Al3 Cu2 I2 Li3 Se6 [I$\bar{4}$3m] was studied in r2SCAN+rVV10, where its formation energy equals -0.98 eV per atom.
B1 Li12 Na3 O48 Sc1 V15 [P1] was studied in DFT (PBEsol), where its net magnetic moment equals 0.00 μB per atom.
La1 O4 Ta1 [C2/c] was studied in r2SCAN meta-GGA, where its electronic permittivity equals 4.32, its lowest optical vibration at Γ equals 100 cm⁻¹ and its highest vibration at Γ, with the longitudinal shift equals 814 cm⁻¹. As measured, La1 O4 Ta1 (monoclinic P21/c) has an electronic permittivity of 4.63 (ceramic, 300 K, infrared reflectivity fit).
The (310) surface of YVO4 [I41/amd] was studied in r2SCAN meta-GGA, where its surface energy equals 0.81 J/m².
Hg4 Mg8 O11 Ti8 [P$\bar{3}$m1] was studied in r2SCAN meta-GGA, where its density equals 6.70 g/cm³, its energy above competing phases equals 48 meV/atom, its cohesive energy equals 4.80 eV/atom and its states at Fermi level equals 0.23 per eV per atom.
A (0001) slab of Ir3 La13 O24 [R$\bar{3}$] was studied in r2SCAN meta-GGA (remark: may be polar), where its surface energy equals 1.04 J/m².
Within r2SCAN meta-GGA, Cs1 Cu1 K1 O4 P1 [P2$_1$/c] is found to have a volume of 18.0 Å³ per atom.
Within r2SCAN meta-GGA, a (010) slab of Ce1 O6 Te2 [P2$_1$/c] is found to have a surface energy of 0.54 J/m².
Within r2SCAN+rVV10, Cd1 Mg2 Te3 [Cc] is found to have a bulk modulus of 40 GPa.
Cs1 S9 Sc6 [P$\bar{3}$1m] (no spin) was studied in r2SCAN+rVV10, where its volume equals 25.4 Å³ per atom.
A (10$\bar{1}$4) slab of Ni1 P2 W1 [P6$_3$/mmc] (slab: large) was studied in BEEF-vdW, on RPBE's structures, where its adsorption energy of C by BEEF-vdW equals 1.52 eV, its adsorption energy of O by BEEF-vdW equals -0.87 eV and its adsorption energy of C less that of O by BEEF-vdW equals 2.39 eV.
Within r2SCAN+rVV10, the (101) surface of Cs3SbS4 [Pnma] is found to have a surface energy of 0.31 J/m².
A (10$\bar{1}$0) slab of Al19 Ir8 Li9 [P$\bar{3}$1m] was studied in r2SCAN meta-GGA, where its surface energy equals 1.43 J/m².
Nb4 O14 Ru3 [P4$_2$/mnm] was studied in SCAN, where its density equals 6.30 g/cm³ and its states at Fermi level equals 0.18 per eV per atom.
Within r2SCAN+rVV10, Ac2 Te3 [Pnma] is found to have a density of 7.42 g/cm³ and a cohesive energy of 4.96 eV/atom.
Within HSE06 hybrid DFT, Cs2 Hf1 S4 Se1 Zn2 [C2/c] is found to have a calculated band gap of 1.46 eV.
Ba3 Pt1 S4 Se2 Zr1 [Cc] was studied in r2SCAN meta-GGA, where its net magnetic moment equals 0.00 μB per atom.
A (100) slab of B3 Co2 Ni1 Ta1 W2 [P2$_1$/c] (no spin) was studied in r2SCAN meta-GGA, where its work function equals 4.94 eV.
Mg3Ti4N4 [P-3m1] was studied in r2SCAN meta-GGA, where its shear modulus equals 98 GPa and its Young's modulus equals 239 GPa.
Within HSE06 hybrid DFT, Ba4 Cs2 Hf3 O16 Ta2 [I4/mmm] is found to have a calculated band gap of 3.51 eV.
Co1 Sc2 Si2 [C2/m] was studied in r2SCAN meta-GGA (remark: the magnetic order is undecided), where its net magnetic moment equals 0.03 μB per atom.
Within r2SCAN meta-GGA, Chevrel-phase MgMo$_3$Se$_4$ [P$\bar{1}$] is found to have a volume of 20.9 Å³ per atom.
Within r2SCAN meta-GGA, the (01-11) surface of Ge3SiO8 [P3221] is found to have a surface energy of 1.59 J/m².
Bi2 La4 Mg1 O4 [I4/mmm] was studied in r2SCAN meta-GGA, where its bulk modulus equals 78 GPa.